Computed values

When BP (F-43m) is measured, the volume is 11.68 Å³/atom (diffraction). PBE+D3(BJ) predicts that BP [P$\bar{6}$m2] (WC-type starting geometry) has a volume of 10.0 Å³ per atom.
PBE+U gives CaCr$_2$Si$_2$O$_8$ [P$\bar{3}$c1] a lattice constant a of 5.172 Å and a lattice constant c of 15.83 Å.
PET-OMat-S (machine-learned potential) gives MoW$_2$O$_9$ [Cmmm] a volume of 15.5 Å³ per atom.
DFT (r2SCAN) predicts that Cu$_3$NbTe$_2$S$_2$ [Cmm2] has a volume of 23.5 Å³ per atom.